Task: estimate the mBJ result for ST12 Ge ((100) biaxial strain, ε = +3%).
Answer: onset of strong absorption (10 per μm) 1.324 eV, reflectance at 589 nm 59.06 %, refractive index at 589 nm 5.826, extinction coefficient at 589 nm 3.213, refractive index at 193 nm 0.852 and extinction coefficient at 193 nm 2.446
As measured, unstrained Ge (Fd-3m) has a refractive index of 4 (rounded).

Q: What does DFT-PBEsol give for tetragonal KCoF₃ [P4/mmm, tetragonal] (uniaxial strain ∥ [001]: +1.5%)?
A: The density of states within about 0.4 eV of the Fermi level is 0.679 states/eV per atom, the largest spin moment on one atom is 2.636 μB, the energy relative to the unstrained cell is 0.765 meV/atom and the uniaxial stress, positive in tension is 1.629 GPa.
In experiments on unstrained KCoF3 (P4/mmm), the ordered moment is 3.33 μB (powder, for Co, neutron diffraction).

Q: What does DFT-PBEsol give for tetragonal LaGeBi₂ [P4/mmm, tetragonal]?
A: The bulk modulus is 63 GPa.

Task: estimate the DFT-PBEsol result for Mg2ZrTaN4 [Imma] (Imma order with 46% unlike pairs).
Answer: formation energy -1.35 eV per atom

Q: What does HSE06+D3 give for C6H2B2Cl2O4 [P-1]?
A: The volume is 13.5 Å³ per atom.
Measurements on C6H2B2Cl2O4 (P-1) find a volume of 13.04 Å³/atom (100 K, diffraction).

Q: What does WC give for tetragonal Ti₂Ir₂CoCuAl₂ [P-4m2, tetragonal] (++− spin pattern)?
A: The density of states within about 0.4 eV of the Fermi level is 0.574 states/eV per atom, the spin polarisation near the Fermi level is 6.34 %, the largest spin moment on one atom is 1.004 μB and the energy relative to the parallel start is 20.16 meV per Co atom.

Task: estimate the HISS result for Ca2Sn4Se3S3 [P2/m].
Answer: theoretical band gap 0.92 eV

Task: estimate the HSE06+D3(BJ) result for monoclinic SnPt₂Se₆ [C2/m, monoclinic].
Answer: theoretical smallest direct gap 1.564 eV and hole mass (harmonic mean over directions) 0.431 m_e

Q: What does B3PW91 give for monoclinic Cs₂CdPbO₄ [P2/m, monoclinic]?
A: The theoretical band gap is 2.49 eV.

Q: What does r2SCAN+rVV10 give for L10 TiAl (uniaxial strain ∥ [110]: +1.5%)?
A: The volume is 16.1 Å³ per atom.

Task: estimate the PET-OMat-S (machine-learned potential) result for trigonal Ga₃Al₅N₇Sb [P3m1, trigonal].
Answer: volume 13.5 Å³ per atom

Task: estimate the MS0 result for tetragonal Ti₂Co₃Ni₂Al₃ [P4mm, tetragonal] (uniaxial strain ∥ [100]: +4.5%).
Answer: density of states within about 0.2 eV of the Fermi level 0.449 states/eV per atom, spin polarisation near the Fermi level 38.20 % and largest spin moment on one atom 1.328 μB

Q: What does DFT (r2SCAN) give for orthorhombic Ni₂Pd₂Si [Cmmm, orthorhombic]?
A: The lattice constant a is 3.525 Å, the lattice constant b is 9.669 Å, the lattice constant c is 3.914 Å, the density is 8.922 g/cm³ and the mean distance to the nearest neighbour is 2.337 Å.

Task: estimate the DFT-PBEsol result for rhombohedral Rh₄Ru [R-3m, rhombohedral].
Answer: volume 13.5 Å³ per atom

Task: estimate the DFT-PBEsol result for monoclinic Ni₄IrCu₂ [C2/m, monoclinic] (remark: without LO-TO splitting).
Answer: highest zone-center phonon frequency 283 cm⁻¹

Task: estimate the PBEsol+DMFT result for tetragonal Ti₄NbN₄ [I4/m, tetragonal].
Answer: largest lasting moment of a d shell in the paramagnet 0.116 μB, largest instantaneous moment of a d shell 1.670 μB and mass enhancement of the quasiparticles 1.164